{"compound": "B1 KF", "method": "r²SCAN", "net magnetization [μ_B/atom]": 0.00}
{"compound": "Cu22OTe16", "space_group": "Cm", "method": "r²SCAN", "net magnetization [μ_B/atom]": 0.00}
{"compound": "Li2MgSe2", "space_group": "P-3m1", "system": "start: r²SCAN", "method": "G0W0 from r²SCAN", "smallest direct quasiparticle gap from G0W0 on top of r2SCAN [eV]": 4.67, "difference between the direct and fundamental band gaps (G0W0 from r2SCAN) [eV]": 0.00}
{"compound": "tetragonal Cu₂BeSiSe₄", "space_group": "#121", "method": "HSE", "calculated band-gap energy [eV]": 1.70}
{"compound": "tetragonal Li₂SrGeS₄", "space_group": "#121", "lab value": "band gap 3.75 eV (powder, optical absorption edge)", "method": "HSE", "calculated band-gap energy [eV]": 3.24}
{"compound": "orthorhombic ThSnNSeI", "space_group": "#59", "system": "temperature: 300", "method": "r²SCAN+rVV10", "c-axis phonon thermal conductivity κph at room temperature (Boltzmann transport equation, r²SCAN meta-GGA) [W m-1 K-1]": 0.28}
{"compound": "TlPb2LaSnSe5", "space_group": "R3m", "system": "(11-20) surface", "method": "r²SCAN", "γ_surf [J m⁻²]": 0.46}
{"compound": "rhombohedral SrLaZnGaSbAsO₂", "space_group": "#160", "method": "r²SCAN+rVV10", "calculated density [g/cm³]": 5.64, "cohesive energy [eV per atom]": 4.62}
{"compound": "Hf2ZrMoO", "space_group": "P4/mmm", "system": "(112) surface", "method": "GGA-PBEsol", "E_vac − EF [eV]": 3.55}
{"compound": "cubic BaLaCu₂O₆", "space_group": "#225", "method": "r²SCAN", "calculated density [g/cm³]": 7.08, "E_compound − E_competing phases [meV atom⁻¹]": 99, "cohesive energy [eV per atom]": 4.94, "density of states at the Fermi level [per eV per atom]": 0.25}
{"compound": "hexagonal KBaBi(101̄1) surface", "space_group": "#194", "method": "r²SCAN+rVV10", "γ_surf [J m⁻²]": 0.54}
{"compound": "Na4(CN)2(CN2)", "space_group": "I-42d", "system": "(100) surface", "method": "r²SCAN", "remark": "perhaps lowered by a distortion", "γ_surf [J m⁻²]": 0.17}